formula, space group, system, functional, volume [Å³/atom], lab value
MoY2O6, Ccce, -, GGA-PBEsol, 12.5, MoY2O6 (C2/c): volume 12.70 Å³/atom (diffraction)
InCuPdZr, F-43m, -, GGA-PBEsol, 16.7, -
SnAs2Se2Te2, I-4m2, -, r²SCAN, 27.0, -
YPo, Fm-3m, -, r²SCAN, 31.8, volume 30.53 Å³/atom (diffraction)
ZrNbSi2Bi2, P4mm, uniaxial strain ε = -2.4% along [001], r²SCAN, 20.3, -
LaNi, Cmcm, -, GGA-PBEsol, 21.7, -
Nb3B4, Immm, -, PET-MAD-S 1.6 (machine-learned potential), 10.5, volume 10.97 Å³/atom (diffraction)
Ga8N3Sb5, P3m1, -, r²SCAN, 21.9, -